Calculated properties

Within r²SCAN+rVV10, from the Fermi surface, Cs2HgAsBr6 [Fm-3m] is found to have a mean plasma frequency of 2.74 eV. a (411)-oriented Tl3VSe4 surface [I-43m] was studied in r²SCAN+rVV10, where its surface energy equals 0.3 J/m². Within DFT (r2SCAN), a (001)-oriented Ag2Al2Te3Se surface [C2] is found to have a surface energy of 0.3 J/m². Within DFT (r2SCAN), Hf3Ni3Sb4 [I-43d] is found to have a lattice thermal conductivity along a at 300 K by the Boltzmann equation in r2SCAN of 2.72 W/(m K), a lattice thermal conductivity along b at 300 K by the Boltzmann equation in r2SCAN of 2.72 W/(m K), a lattice thermal conductivity along c at 300 K by the Boltzmann equation in r2SCAN of 2.72 W/(m K), a free path beyond which half of the heat is carried at 300 K by the Boltzmann equation in r2SCAN of 42.8 nm, a share of the heat-carrying phonons' scattering that is by four-phonon collisions at 300 K by the Boltzmann equation in r2SCAN of 4.2 % and a lattice thermal conductivity in its best direction at 300 K by the Boltzmann equation in r2SCAN of 2.72 W/(m K). Measurements on it find a thermal conductivity of 2.7 W/(m K) (polycrystal, 295 K, measured total thermal conductivity). Tm2Te4O11 [C2/c] (gap: own, wavelength: 589, thickness: 500) was studied in r²SCAN with independent particles and r²SCANh's gap, where its spread of the onset of absorption between polarisations equals 0.04 eV, its absorption coefficient at 589 nm equals 0.00 per μm, its limiting solar efficiency of a film 500 nm thick equals 0.0 %, its electronic permittivity by independent particles equals 4.36 and its Abbe number equals 27.1. Within r²SCAN+rVV10, SrPtAs [P63/mmc] is found to have a formation energy of -1.1 eV per atom. Within Boltzmann equation in r²SCAN+rVV10, 2H-tungsten telluride is found to have a share of the lattice thermal conductivity that is tunnelling between modes at 300 K by the Boltzmann equation in r2SCAN of 0.15 %, a ratio of the lattice thermal conductivity in r2SCAN with dispersion forces at 300 K in the best direction to that in the worst of 11.2, a lattice thermal conductivity in its worst direction at 300 K by the Boltzmann equation in r2SCAN of 2.33 W/(m K), a mean width of the phonons, as a share of their frequency, in r2SCAN with dispersion forces at 300 K of 0.3 % and a mean lattice thermal conductivity at 300 K by the Boltzmann equation in r2SCAN of 18.15 W/(m K). Within r²SCAN+rVV10, with independent particles, bcc antimony is found to have a film's extinction coefficient k at 193 nm of 2.28 and a film's refractive index n at 193 nm of 0.52. Within DFT (r2SCAN), a (01-15)-oriented Hf2AuAl3 surface [R-3m] is found to have a surface energy of 1.9 J/m². a (110)-oriented AlHf3N4 surface [Pm-3m] was studied in DFT (r2SCAN), where its surface energy equals 1.1 J/m². K3AuTe [Cmcm] was studied in DFT (r2SCAN), where its magnetic moment equals 0.0 μB per atom. a (112)-oriented TiW3 surface [Immm] was studied in DFT (r2SCAN), where its work function equals 4.8 eV. Within DFT (r2SCAN), the (10-11) surface of Sc3PtCu2 [P-3m1] is found to have a work function of 3.2 eV. Within DFT (r2SCAN), schafarzikite-type NiSb2O4 is found to have a largest atomic moment of 1.65 μB, a magnetisation of 0.00 T and a lead of parallel spins over the best other order of -11 meV per magnetic atom. Lu6WO12 [R-3] was studied in r²SCAN+rVV10, where its formation energy equals -3.6 eV per atom. YNi2Ga5 [Immm] was studied in r²SCAN, Reuss's bound at 300 K, where its Reuss bulk modulus at 300 K by r2SCAN equals 100.6 GPa. Sm2Al3Ge4 [Cmce] was studied in DFT (r2SCAN) (remark: 4f moments left out), where its magnetic moment equals 0.0 μB per atom. Within r²SCAN+rVV10, barium triselenide [P-421m] is found to have a volume of 28 Å³ per atom. Experiment gives it a volume of 28.15 Å³/atom (diffraction). Within DFT (r2SCAN), Ti4Ni4Si7 [I4/mmm] is found to have a density of 5.39 g/cm³, an energy above competing phases of -12 meV/atom, a cohesive energy of 5.39 eV/atom and a states at Fermi level of 0.51 per eV per atom. LiNbO3-type zinc metastannate was studied in DFT (r2SCAN), where its lattice thermal conductivity in its best direction at 300 K by the Boltzmann equation in r2SCAN equals 8.65 W/(m K). Within r²SCAN+rVV10, CaPdIn [Pnma] is found to have a density of 6.49 g/cm³, an energy above competing phases of -27 meV/atom, a cohesive energy of 3.86 eV/atom and a states at Fermi level of 0.43 per eV per atom. wurtzite-stannite Cu2ZnGeS4 [Pmn21] was studied in r²SCAN with independent particles and HSE06's gap, at long wavelengths, where its long-wave birefringence by independent particles equals 0.113 and its long-wave refractive index by independent particles equals 2.64. In experiments on Cu2ZnGeS4 (phase not stated), the refractive index is 2.65 (at 886 nm, at photon energy 1.4 eV). Within r²SCAN, with independent particles, Mn3Co3Ga2 [P-4m2] is found to have a film's extinction coefficient k at 365 nm of 3.03 and a film's refractive index n at 365 nm of 2.40. α-aluminium oxide [R-3c] was studied in DFT (r2SCAN), where its volume equals 8 Å³ per atom. Measurements on Al2O3 (R-3c) find a volume of 8.49 Å³/atom (diffraction). Within r²SCAN+rVV10, Ba2RhAu [Amm2] is found to have a plasma frequency along a of 2.20 eV, a plasma frequency along b of 1.34 eV, a plasma frequency along c of 1.42 eV and a highest plasma frequency of any direction of 2.20 eV. stannite Cu2ZnSiTe4 [I-42m] was studied in a fit to the RPA's screening (on r²SCAN's bands), where its inverse range of the screening equals 1.18 Å⁻¹. BaGaBi2 [I4/mmm] was studied in Meep, on r²SCAN, where its wire-grid extinction ratio at 365 nm equals 27.3 dB and its wire-grid transmittance at 365 nm equals 66 %. Within r²SCAN+rVV10, AgSnTe2 [P4/mmm] is found to have a spin polarisation of the current, negative for the minority spin of 0.00 %, a root-mean-square Fermi velocity of 7.05 10⁵ m/s, a lowest plasma frequency of any direction of 4.55 eV, a resistivity times mean free path of 14.9 10⁻¹⁶ Ω m², a resistivity times mean free path, along the best axis of 12.1 10⁻¹⁶ Ω m² and a resistivity times mean free path, along the worst axis of 16.9 10⁻¹⁶ Ω m². Within DFT (r2SCAN), MnFe6Co2 [C2/m] is found to have a formation energy of 0.0 eV per atom. Zn2Si2SbAs3 [C2] (temperature: 600, bands: hse06, carriers: holes, doping: 19) was studied in r²SCAN's bands fitted to HSE06's (without spin-orbit coupling), where its band gap of the bands used, in HSE06 equals 1.38 eV. Within DFT (r2SCAN), a (110)-oriented L21 Co2FeSi surface is found to have a surface energy of 2.3 J/m². Mg5Ga2 [Ibam] was studied in DFT (r2SCAN), where its magnetic moment equals 0.0 μB per atom.